Computed values

monoclinic Cd3ZnMg2Se3Te3 (Cm, #8)
functional: rMS-RPBEl
direction-averaged hole mass m_h (harmonic mean): 0.270 mₑ
energy of mixing ΔE_mix (reference states: MgCdSeTe and ZnCdSeTe, both in space group R3m): 0.482 meV atom⁻¹

C15 Cr2Ta
functional: DFT-PBEsol
DOS within ~0.2 eV of E_F: 1.010 states/eV per atom

orthorhombic CdMg3O4 (Pmmm, #47), +1.5% uniaxial strain along [100], other dimensions held
functional: DFT-PBEsol
remark: without LO-TO splitting
top zone-centre optical mode: 551 cm-1

YAu2Ge2 (I4/mmm)
functional: DFT-HSE06
formation enthalpy: -0.51 eV atom⁻¹

rhombohedral TlHF2 (R-3m, #166), +0.5% uniaxial strain along [0001]
functional: DD-r²SCANH
computed bandgap: 6.84 eV

zinc-blende InSb (F-43m), +2% uniaxial strain along [110]
functional: HISS
computed bandgap: 0.62 eV
experimental value: unstrained InSb (F-43m): band gap 0.16 eV

Pb6S3Se2Te (P3m1)
functional: MACE-MPA-0 (machine-learned potential)
c11: 34.93 GPa
c12: 39.44 GPa
c13: 15.11 GPa
c33: 44.33 GPa
c44: 8.05 GPa

RbCdYBr6 (P312)
functional: DFT-r2SCAN
lowest Γ-point phonon frequency excluding acoustic modes (imaginary reported as negative): 31.61 cm-1
average high-frequency dielectric constant: 2.914
isotropically averaged refractive index n(λ → ∞): 1.707
birefringence (n_e − n_o): -0.118

TaNbAsSb (Pc)
functional: DFT-HSE06
formation enthalpy: -0.42 eV atom⁻¹

tetragonal Sn2CaS3 (I4/mmm, #139)
functional: r²SCANh
remark: doubtful
computed bandgap: 0.70 eV

tetragonal Fe2SrC2 (I4/mmm, #139)
functional: SCAN
computed bandgap: 0.00 eV

hexagonal AgLiSe (P6_3/mmc, #194)
functional: BEEF-vdW
formation enthalpy: -0.53 eV atom⁻¹

rhombohedral HfMgO3 (R-3, #148)
functional: DFT-PBEsol
remark: doubtful
average electron effective mass: 2.00 mₑ

orthorhombic Hf2N2Se (Immm, #71), on the lattice of Hf2N2S
functional: LC-ωPBE
computed bandgap: 8.08 eV

rhombohedral RbSbTe2 (R3m, #160)
functional: PET-MAD-S 1.6 (machine-learned potential)
bulk modulus: 25 GPa

cotunnite-type CaH2 (Pnma, #62)
functional: DFT-PBEsol
Debye temperature derived from elastic moduli: 605.8 K

cubic Sn2Au (Fm-3m, #225)
functional: HISS
DOS within ~0.2 eV of E_F: 0.465 states/eV per atom

trigonal BeSrSbH (P3m1, #156), +1.5% uniaxial strain along [0001]
functional: r²SCAN+rVV10
computed bandgap: 1.66 eV

monoclinic SnZrCa2N4 (P2/m, #10)
functional: DFT-r2SCAN
cell volume per atom: 13.2 Å³ per atom

NaIBr2 (P63/mmc)
functional: DFT-HSE06
average electron effective mass: 0.43 mₑ

tetragonal SnLaAg (I4/mmm, #139)
functional: SCAN
computed bandgap: 0.00 eV

rhombohedral V3ScO6 (R3, #146)
functional: BLYP
remark: doubtful: it includes the strain energy of another functional's geometry
energy of mixing ΔE_mix (reference states: V2O3 and Sc2O3, both in space group R-3c): 17.91 meV atom⁻¹

monoclinic Al4InAs2Sb3 (Cm, #8)
functional: DFT-PBEsol
polycrystalline shear wave velocity: 2.591 km/s
Debye temperature derived from elastic moduli: 285.2 K

monoclinic YSc5N6 (P2/m, #10)
functional: DFT-r2SCAN
remark: without LO-TO splitting
top zone-centre optical mode: 664 cm-1